Computed values

Compound; Symmetry; Theory; V/N [Å3/atom]; expt.
CrMo₂W; P4mm, no. 99; PBEsol; 14; -
lanthanum diselenide; Immm, no. 71; HSE06; 30; -
UN2; Fm-3m; PET-OMat-S (machine-learned potential); 12; volume 12.48 Å³/atom (diffraction)
indium orthoniobate; C2/c, no. 15; r2SCAN; 12; InNbO4 (P2/c): volume 11.96 Å³/atom (diffraction)